Computed values

compound & space group & system & method & result & experimental value \\
\hline
AuPb2Sn2 & Ccc2 & +2% biaxial strain in the (001) plane & rev-vdW-DF2 & calculated E$_g$ 0.00 eV & - \\
fluorite-type Al2Cu & Fm-3m & +3% biaxial strain in the (001) plane & DFT-PBE & DOS near E$_F$ (about ±0.2 eV) 0.305 states/eV per atom; average band velocity magnitude at E$_F$ 10.75 10⁵ m/s; energy difference ΔE with respect to the unstrained lattice 13.16 meV atom⁻¹; average in-plane stress (tensile positive) 4.592 GPa & - \\
silicon & Ia-3, #206 & - & DFT (LDA) & bulk modulus B$_0$ 89 GPa & bulk modulus = 117 GPa (Si-III (bc8), pressure derivative fixed at 5, compression) \\
Ga2AlN2Sb & Imm2 & - & DFT-PBE & DOS near E$_F$ (about ±0.2 eV) 0.197 states/eV per atom & - \\
SnTbAs & P-6m2, #187 & - & MACE-MPA-0 (machine-learned potential) & elastic stiffness constant C$_{11}$ 75.76 GPa; elastic stiffness constant C$_{12}$ 127.4 GPa; elastic stiffness constant C$_{13}$ 32.14 GPa; elastic stiffness constant C$_{33}$ 74.34 GPa; elastic stiffness constant C$_{44}$ 16.56 GPa & - \\
Ni$_3$Pt & C2/m, #12 & - & PET-OMat-S (machine-learned potential) & volume per atom 12.1 Å³ per atom & - \\
rock-salt RbH & Fm-3m & - & DFT-PBE & calculated E$_g$ 2.92 eV & band gap = 4.91 eV (powder, optical transmission) \\
K3TaO8 & I-42m & +1.5% biaxial strain in the (001) plane & r²SCAN+D3(BJ)-ATM & volume per atom 15.1 Å³ per atom & - \\